Formula & Space group & Theory & Result & expt. \\
\hline
C4H7N3O & P21/c & r²SCAN+rVV10 & volume 8.4 Å3/atom & volume 8.95 Å³/atom (150 K, diffraction) \\
orthorhombic WYO4 & Cmmm, orthorhombic & r²SCAN+U shifted to the HSE06 gap & long-wavelength limit of the optical refractive index n∞ 2.21; ε_inf 4.88; index of refraction n for 589 nm light 2.31; long-wavelength birefringence 0.285; refractive-index anisotropy at 589 nm 0.342; photon energy at which the direct absorption coefficient reaches 1 μm⁻¹ 3.41 eV & - \\
monoclinic Hg2Rb2Te2Se & C2/m, monoclinic & r²SCAN+SOC & r2SCAN Eg w/ SOC 0.53 eV & - \\
monoclinic In3Zr4Sc2C3 & C2/c, monoclinic & r2SCAN & volume 18.4 Å3/atom & - \\
LaBiF6 & Amm2 & HSE06 & calculated energy gap 6.57 eV & - \\
monoclinic InGeF5 & C2/m, monoclinic & HSE06 & calculated energy gap 4.01 eV & - \\
Ba3AlS4Br & Pnma & r²SCAN+rVV10 & electron m* (∥ c) 0.70 m0; me* along a 0.78 m0; electron effective mass along the b axis 0.92 m0 & - \\
PbCl2-type BaBrCl & Pnma & r²SCAN+rVV10 & formation energy per atom -2.83 eV per atom & - \\